Calculated properties

DD-PBE0 predicts that InGaSe2 [P3m1] (at 1.5 GPa) has a computed band gap of 1.2 eV.
BEEF-vdW predicts that ZrRhPdAu [Pmmm] has an electronic DOS in a window of about ±0.2 eV centered on the Fermi energy of 0.304 states/eV per atom and a mean carrier speed at the Fermi energy of 2.791 10⁵ m/s.
WC predicts that hexagonal diamond tin [P63/mmc] (-0.5% equibiaxial strain in (0001)) has an electronic DOS in a window of about ±0.2 eV centered on the Fermi energy of 0.041 states/eV per atom, an elastic strain energy of 0.557 meV/atom and a mean in-plane stress (negative in compression) of -0.509 GPa.
HSE06 gives Ca4N2ClI [P-6m2] (at 4 GPa) a computed band gap of 3.3 eV.
HSE03 gives RbCs4AuP2 [R-3m] a bulk modulus B of 17 GPa.
PBEsol gives Y2Rh4AlGa3 [Amm2] a volume of 17 Å^3/atom.
r²SCAN gives MgZnSSe [P-4m2] (+2% biaxial strain in the (001) plane) an ε⊥ (normal to the (001) plane) of -2.593 %.
r2SCAN+rVV10+SOC predicts that K2CaCdSb2 [P-4m2] (ε_[100] = +1.2%, uniaxial) has a volume of 34 Å^3/atom.
PBEsol predicts that Rb2AuBr3Cl [Amm2] (remark: without LO-TO splitting) has a highest Γ-point phonon frequency of 239 cm⁻¹.
PET-OMat-S (machine-learned potential) predicts that Ag5Cu3 [P4/mmm] (ε_[110] = -1.5%, uniaxial) (remark: without LO-TO splitting) has a highest Γ-point phonon frequency of 214 cm⁻¹.
HSE06+D3 predicts that beta-indium monoselenide (ε_[1-100] = +1%, uniaxial) has a computed minimum direct energy gap of 1.194 eV, an elastic strain energy of 0.540 meV/atom and an axial stress under uniaxial loading (tensile positive) of 0.578 GPa. Measurements on unstrained InSe (P63/mmc) find a band gap of 1.28 eV.
PET-OMat-S (machine-learned potential) gives MnCu4In [F-43m] (+3% uniaxial deformation along [110], cell otherwise fixed) a lowest zone-center optical phonon frequency (negative if imaginary) of 61.41 cm⁻¹.